At the DD-r²SCANH level, Ba₂SiS₄ in #40 shows a calculated lowest direct bandgap of 5.122 eV.
At the AM05 level, ilmenite-type MgGeO₃ (-3% uniaxial strain along [0001]) shows a calculated lowest direct bandgap of 4.037 eV. Experimentally, unstrained MgGeO3 (Pbca) has an optical gap of 5.68 eV (polycrystal, 295 K, diffuse reflectance).
According to HSE06 hybrid DFT, CaO in #194 has a calculated lowest direct bandgap of 5.139 eV. Experiment gives CaO (phase not stated) a smallest direct gap of 6.93 eV (85 K, from exciton states).
According to HSE12, BiLu₂AsO₈ in #5 (-2.4% biaxial strain in the (001) plane) has a calculated lowest direct bandgap of 3.793 eV.
According to r2SCAN meta-GGA, AgNaF₂ in #11 has a calculated lowest direct bandgap of 1.816 eV.
According to LMBJ, ZnSrOTe in #186 (+1.5% biaxial strain in the (10-10) plane, other dimensions held) has a calculated lowest direct bandgap of 3.227 eV.
According to rev-vdW-DF2, LuHAt₂ in #194 has a calculated lowest direct bandgap of 2.770 eV.
According to GW (G0W0@r²SCAN), Al₅ScN₆ in #115 has a calculated lowest direct bandgap of 4.256 eV.
At the GW (G0W0@PBEsol) level, MgLiP in #166 shows a calculated lowest direct bandgap of 2.981 eV.
At the evGW0@r²SCAN level, Zn₃HgSeTe₃ in #160 (on the lattice of HgZn3STe3) shows a calculated lowest direct bandgap of 0.874 eV.
At the HSEsol level, C54 Al₂Ru (+1% biaxial strain in the (100) plane, other dimensions held) shows a calculated lowest direct bandgap of 1.726 eV, an E(ε) − E(0) of 3.790 meV atom⁻¹ and a direction-averaged in-plane stress σip (positive for tension) of 4.687 GPa.
At the HSE06 hybrid DFT level, CaBaPBr in #166 shows a calculated lowest direct bandgap of 2.891 eV.
At the GGA-PBEsol level, Hf2TiSnC4 in P3m1 shows a calculated lowest direct bandgap of 0.989 eV.
At the HSE06 hybrid DFT level, TlSbTe₂ in #160 shows a calculated lowest direct bandgap of 0.614 eV.
According to LDA (VWN), KTe in #55 has a calculated lowest direct bandgap of 0.701 eV.
At the rMGGAC level, Bi₂S₂Se in #166 shows a calculated lowest direct bandgap of 1.450 eV.
According to HSE06 hybrid DFT, CaBaAsBr in #166 (on the lattice of BaCaSbBr) has a calculated lowest direct bandgap of 2.627 eV.
At the evGW@r²SCAN level, hexagonal CrSi₂ (at 5 GPa) shows a calculated lowest direct bandgap of 0.872 eV. In experiments on CrSi2 (P6222) at ambient pressure, the smallest direct gap is 0.67 eV (optical absorption).
At the mBJ level, double perovskite TaInBa₂O₆ shows a calculated lowest direct bandgap of 5.495 eV.
According to HSE06 hybrid DFT, CdCu₂GeSe₃Te in #8 (-1% uniaxial strain along [010]) has a calculated lowest direct bandgap of 0.808 eV, an E(ε) − E(0) of 0.534 meV atom⁻¹ and a σ_uniaxial (tensile > 0) of -0.689 GPa.
According to GW (G0W0@r²SCAN), GaAg₂BS₄ in #82 has a calculated lowest direct bandgap of 2.949 eV.
According to r²SCAN+SOC, Li3AgI4 in I-42m has a calculated lowest direct bandgap of 3.575 eV.
According to HSE06 hybrid DFT, ZnBaO₂ in #166 has a calculated lowest direct bandgap of 4.555 eV.
At the GW (G0W0@HSE06) level, AgNaF₆ in #148 (+1% uniaxial strain along [1-100]) shows a calculated lowest direct bandgap of 6.098 eV.